Simulation summary

cubic Cl6 Cr1 Cs2 Pb1 (Fm-3m, no. 225), in the ferromagnetic phase / PBEsol / lattice parameter a: 10.52 Å / crystal density: 4.206 g/cm3 / average nearest-neighbor distance ⟨dNN⟩: 2.732 Å
LaIrSi (P213), at 0.5 GPa / r2SCAN / lattice parameter a: 6.403 Å / crystal density: 9.087 g/cm3 / average nearest-neighbor distance ⟨dNN⟩: 2.598 Å / d_min(Ir–first shell): 2.334 Å / longest Ir–neighbour distance in the first coordination sphere: 2.334 Å / (V − V0)/V0: -0.428 % [measured: LaIrSi (cubic LaIrSi type, P213) at ambient pressure: a = 6.377 Å (X-ray powder diffraction)]
monoclinic Li2 O3 Ta1 (C2/m, no. 12), Imm2 ordering / r2SCAN / lattice parameter a: 4.920 Å / length of lattice vector b: 9.549 Å / lattice constant c: 4.919 Å / crystal density: 7.375 g/cm3 / average nearest-neighbor distance ⟨dNN⟩: 2.011 Å
tetragonal Ge1 Hg2 Te4 (I-4, no. 82) / HSE06 / lattice parameter a: 6.159 Å / lattice constant c: 12.35 Å / crystal density: 6.977 g/cm3 / average nearest-neighbor distance ⟨dNN⟩: 2.677 Å / d_min(Te–first shell): 2.606 Å / longest Te–neighbour distance in the first coordination sphere: 2.866 Å
hexagonal FeGe (P6/mmm, no. 191), +0.8% [11-20] uniaxial strain / PBEsol / lattice parameter a: 4.910 Å / lattice constant c: 3.984 Å / crystal density: 7.650 g/cm3 / average nearest-neighbor distance ⟨dNN⟩: 2.448 Å / d_min(Ge–first shell): 2.446 Å / longest Ge–neighbour distance in the first coordination sphere: 2.476 Å [measured: unstrained FeGe (hexagonal, P6/mmm): a = 4.997 Å]
cubic Kr (Fm-3m, no. 225), at 6 GPa / HSE06+D3 / lattice parameter a: 4.979 Å / crystal density: 4.508 g/cm3 / average nearest-neighbor distance ⟨dNN⟩: 3.521 Å / d_min(Kr–first shell): 3.521 Å / longest Kr–neighbour distance in the first coordination sphere: 3.521 Å / (V − V0)/V0: -43.41 % [measured: Kr (fcc, Fm-3m) at ambient pressure: a = 5.721 Å (80 K), density = 3.09 g/cm³]
Hf6ZrTiN2 (I4/mmm) / r2SCAN / lattice parameter a: 6.332 Å / lattice constant c: 8.944 Å / crystal density: 11.46 g/cm3 / average nearest-neighbor distance ⟨dNN⟩: 2.423 Å
monoclinic Ni4 Pt5 (C2/m, no. 12) / PBEsol / lattice parameter a: 8.402 Å / length of lattice vector b: 3.722 Å / lattice constant c: 7.976 Å / crystal density: 17.00 g/cm3 / average nearest-neighbor distance ⟨dNN⟩: 2.611 Å / lattice parameter β (conventional cell): 108.6 deg
WCo2Zn (P4/mmm), -2.4% biaxial strain in the (001) plane / r2SCAN / lattice parameter a: 2.637 Å / lattice constant c: 6.846 Å / crystal density: 12.80 g/cm3 / average nearest-neighbor distance ⟨dNN⟩: 2.511 Å / d_min(Zn–first shell): 2.490 Å / longest Zn–neighbour distance in the first coordination sphere: 2.637 Å
rhombohedral Ge1 Li1 Na1 O6 Te1 (R3, no. 146), +1% (0001) biaxial strain / HSE06 / lattice parameter a: 5.108 Å / lattice constant c: 15.93 Å / crystal density: 4.514 g/cm3 / average nearest-neighbor distance ⟨dNN⟩: 1.948 Å / d_min(Li–first shell): 1.952 Å / longest Li–neighbour distance in the first coordination sphere: 1.952 Å
monoclinic Ag3 Au3 In2 (C2, no. 5), +2% (001) biaxial strain / r2SCAN / lattice parameter a: 6.113 Å / length of lattice vector b: 16.74 Å / lattice constant c: 5.811 Å / crystal density: 12.79 g/cm3 / average nearest-neighbor distance ⟨dNN⟩: 2.906 Å / d_min(In–first shell): 2.906 Å
tetragonal Bi2 Mg1 O6 (P-421m, no. 113) / r2SCAN / lattice parameter a: 4.901 Å / lattice constant c: 9.820 Å / crystal density: 7.578 g/cm3 / average nearest-neighbor distance ⟨dNN⟩: 2.060 Å
orthorhombic Bi2 Ge1 S2 Te2 (Pmm2, no. 25), at 0.5 GPa / r2SCAN / lattice parameter a: 5.843 Å / length of lattice vector b: 6.036 Å / lattice constant c: 12.17 Å / crystal density: 6.266 g/cm3 / average nearest-neighbor distance ⟨dNN⟩: 2.651 Å
Zr4N2O5 (I4cm), +1% biaxial strain in the (110) plane / r2SCAN / lattice parameter a: 10.22 Å / lattice constant c: 10.19 Å / crystal density: 5.903 g/cm3 / average nearest-neighbor distance ⟨dNN⟩: 2.165 Å / d_min(O–first shell): 2.143 Å / longest O–neighbour distance in the first coordination sphere: 2.316 Å
orthorhombic Ni1 O1 Zr3 (Cmcm, no. 63) / r2SCAN / lattice parameter a: 3.336 Å / length of lattice vector b: 10.95 Å / lattice constant c: 8.788 Å / crystal density: 7.211 g/cm3 / average nearest-neighbor distance ⟨dNN⟩: 2.366 Å / d_min(Ni–first shell): 2.649 Å
trigonal Co1 Ir1 Ru4 (P3m1, no. 156) / PBEsol / lattice parameter a: 2.679 Å / lattice constant c: 12.56 Å / crystal density: 13.94 g/cm3 / average nearest-neighbor distance ⟨dNN⟩: 2.577 Å / d_min(Co–first shell): 2.522 Å / longest Co–neighbour distance in the first coordination sphere: 2.679 Å
orthorhombic Ni4 Pd1 Pt3 (Pmm2, no. 25) / PBEsol / lattice parameter a: 2.667 Å / length of lattice vector b: 3.604 Å / lattice constant c: 10.70 Å / crystal density: 14.97 g/cm3 / average nearest-neighbor distance ⟨dNN⟩: 2.519 Å
monoclinic ordered Y2S0.5Te2.5 (C2/m, no. 12) / PBEsol / lattice parameter a: 18.31 Å / length of lattice vector b: 4.162 Å / lattice constant c: 8.384 Å / crystal density: 5.479 g/cm3 / average nearest-neighbor distance ⟨dNN⟩: 2.942 Å / lattice parameter β (conventional cell): 103.4 deg
monoclinic Hg1 N6 (P21/c, no. 14), -1.5% (100) biaxial strain / rev-vdW-DF2 / lattice parameter a: 3.873 Å / length of lattice vector b: 16.25 Å / lattice constant c: 7.825 Å / crystal density: 4.083 g/cm3 / average nearest-neighbor distance ⟨dNN⟩: 1.307 Å / d_min(N–first shell): 1.153 Å
Mo1 S2 Se2 Ta1, atomically thin sheet / r2SCAN / lattice parameter a: 3.342 Å / length of lattice vector b: 5.798 Å / average nearest-neighbor distance ⟨dNN⟩: 2.471 Å / thickness d from the bottommost to the topmost atom: 3.208 Å / d_min(Mo–first shell): 2.432 Å / longest Mo–neighbour distance in the first coordination sphere: 2.550 Å
tetragonal Ga1 I4 Na3 (I4/mmm, no. 139), +1.5% [110] uniaxial strain / HSE06 / lattice parameter a: 6.567 Å / lattice constant c: 13.07 Å / crystal density: 3.810 g/cm3 / average nearest-neighbor distance ⟨dNN⟩: 3.247 Å / d_min(Na–first shell): 3.209 Å / longest Na–neighbour distance in the first coordination sphere: 3.284 Å
rhombohedral In1 Na1 O2 (R-3m, no. 166) / HSE06 / lattice parameter a: 3.242 Å / lattice constant c: 16.41 Å / crystal density: 5.662 g/cm3 / average nearest-neighbor distance ⟨dNN⟩: 2.263 Å / d_min(O–first shell): 2.202 Å / longest O–neighbour distance in the first coordination sphere: 2.447 Å [measured: a = 3.235 Å (rhombohedral delafossite, hexagonal setting)]
rhombohedral ordered Cd0.4Hg0.6S (R3m, no. 160), +2.4% [1-100] uniaxial strain / HSE06 / lattice parameter a: 4.247 Å / lattice constant c: 50.91 Å / crystal density: 6.295 g/cm3 / average nearest-neighbor distance ⟨dNN⟩: 2.564 Å / d_min(Hg–first shell): 2.570 Å / longest Hg–neighbour distance in the first coordination sphere: 2.574 Å
Pb3HgSTe3 (R3m) / PBEsol / lattice parameter a: 4.398 Å / lattice constant c: 42.61 Å / crystal density: 8.634 g/cm3 / average nearest-neighbor distance ⟨dNN⟩: 3.050 Å
Sr2CaLaNi8 (R3m) / r2SCAN / lattice parameter a: 5.148 Å / lattice constant c: 25.25 Å / crystal density: 7.079 g/cm3 / average nearest-neighbor distance ⟨dNN⟩: 2.703 Å / d_min(Ca–first shell): 2.996 Å / longest Ca–neighbour distance in the first coordination sphere: 3.125 Å
tetragonal Au1 Cl6 Cu1 K2 (I4/mmm, no. 139) / HSE06 / lattice parameter a: 7.178 Å / lattice constant c: 10.70 Å / crystal density: 3.322 g/cm3 / average nearest-neighbor distance ⟨dNN⟩: 2.530 Å / d_min(K–first shell): 3.625 Å / longest K–neighbour distance in the first coordination sphere: 3.694 Å
Si4GeSn3 (P3m1) / r2SCAN / lattice parameter a: 4.166 Å / lattice constant c: 13.67 Å / crystal density: 4.374 g/cm3 / average nearest-neighbor distance ⟨dNN⟩: 2.506 Å / d_min(Ge–first shell): 2.513 Å / longest Ge–neighbour distance in the first coordination sphere: 2.671 Å
MnNi2Al4 (R-3m) / PBEsol / lattice parameter a: 4.042 Å / lattice constant c: 19.51 Å / crystal density: 5.057 g/cm3 / average nearest-neighbor distance ⟨dNN⟩: 2.433 Å
triclinic Cu2 Hg1 S2 Se2 Sn1 (P1, no. 1), at 4 GPa / r2SCAN / lattice parameter a: 6.793 Å / length of lattice vector b: 6.848 Å / lattice constant c: 7.894 Å / crystal density: 6.385 g/cm3 / average nearest-neighbor distance ⟨dNN⟩: 2.338 Å / d_min(Sn–first shell): 2.428 Å
rhombohedral Ba4 O12 Ru2 Ta1 Zr1 (R-3m, no. 166), +0.5% (0001) biaxial strain / r2SCAN / lattice parameter a: 5.910 Å / lattice constant c: 28.58 Å / crystal density: 7.006 g/cm3 / average nearest-neighbor distance ⟨dNN⟩: 2.177 Å / d_min(Ta–first shell): 2.012 Å / longest Ta–neighbour distance in the first coordination sphere: 2.012 Å
tetragonal Ag1 In4 Ta5 (P4/mmm, no. 123), at 4 GPa / r2SCAN / lattice parameter a: 2.898 Å / lattice constant c: 22.02 Å / crystal density: 13.22 g/cm3 / average nearest-neighbor distance ⟨dNN⟩: 2.898 Å / d_min(Ag–first shell): 2.898 Å / longest Ag–neighbour distance in the first coordination sphere: 2.907 Å
orthorhombic As1 Ga1 In2 P2 (Immm, no. 71), at 15 GPa / r2SCAN / lattice parameter a: 3.619 Å / length of lattice vector b: 5.203 Å / lattice constant c: 11.23 Å / crystal density: 6.850 g/cm3 / average nearest-neighbor distance ⟨dNN⟩: 2.551 Å / d_min(In–first shell): 2.618 Å